HSE run on Sc2Te3 (P-1), neutral Te vacancy (site 1 of 6), 40-atom cell (remark: doubtful: the moment doesn't fit the electron count, so bands are partly filled on this k-mesh) finished: calculated widest gap near the Fermi level = 0.517 eV, calculated gap between filled and empty levels = 0.000 eV, net spin moment of the cell = 1 μB, largest spin moment on one atom = 0.128 μB
HSE run on ordered Ga0.75Al0.25N (Pmm2, #25) finished: calculated widest gap near the Fermi level = 3.542 eV, calculated gap between filled and empty levels = 3.542 eV [experimental value: Ga0.75Al0.25N (alloy, P63mc): band gap = 3.95 eV (film, 106 nm, 300 K, spectroscopic ellipsometry)]
HSE run on cinnabar HgTe, vanadium-for-Hg substitution, substitution level 1/12 finished: calculated widest gap near the Fermi level = 1.093 eV, calculated gap between filled and empty levels = 1.093 eV, net spin moment of the cell = 3 μB, largest spin moment on one atom = 2.648 μB [experimental value: undoped HgTe (phase not stated): band gap = 0.0 eV (zero-gap material)]
PBE0 run on rock-salt PbTe (Fm-3m), Ru substituting for Pb, 1 in 16 finished: calculated widest gap near the Fermi level = 1.738 eV, calculated gap between filled and empty levels = 1.738 eV [experimental value: undoped PbTe (cubic, Fm-3m): band gap = 0.31 eV (298 K)]
HISS run on InAl2B2As5 (P1, #1), neutral point defect B_{Al} (site 1 of 2), calculated in a cell of 30 atoms finished: calculated widest gap near the Fermi level = 1.224 eV, calculated gap between filled and empty levels = 1.224 eV
HSE run on RbK2BiI6 (R3), In substituting for Bi, 1 in 4 finished: calculated widest gap near the Fermi level = 2.966 eV, calculated gap between filled and empty levels = 2.966 eV
HSE run on Bi4Si6O17Br (Pm, #6) finished: calculated widest gap near the Fermi level = 4.180 eV, calculated gap between filled and empty levels = 0.000 eV
B1WC run on Sc2MnS4 (Fd-3m, #227), neutral point defect V_{S}, calculated in a cell of 28 atoms (remark: not the ground state; doubtful: the moment doesn't fit the electron count, so bands are partly filled on this k-mesh) finished: calculated widest gap near the Fermi level = 1.487 eV, calculated gap between filled and empty levels = 0.000 eV, net spin moment of the cell = 18.5 μB, largest spin moment on one atom = 4.398 μB
PBE0 run on SrN6 (Fddd, #70), neutral point defect V_{N} (3-fold site), calculated in a cell of 56 atoms finished: calculated widest gap near the Fermi level = 3.591 eV, calculated gap between filled and empty levels = 2.172 eV, net spin moment of the cell = 1 μB, largest spin moment on one atom = 0.212 μB
HSE06+D3(BJ) run on HfS3 (P21/m, #11) finished: calculated widest gap near the Fermi level = 1.974 eV, calculated gap between filled and empty levels = 1.974 eV [experimental value: band gap = 2.45 eV (monoclinic P2_1/m, single crystal, UV-VIS absorption)]
B3PW91 run on ordered In0.125Al0.875As (Pmm2, #25) finished: calculated widest gap near the Fermi level = 2.439 eV, calculated gap between filled and empty levels = 2.439 eV
DD-RSH-CAM run on TiSiC2 (R3m, #160), vanadium-for-Ti substitution (site 2 of 2), substitution level 1/8 finished: calculated widest gap near the Fermi level = 1.040 eV, calculated gap between filled and empty levels = 0.000 eV, net spin moment of the cell = 1 μB, largest spin moment on one atom = 0.146 μB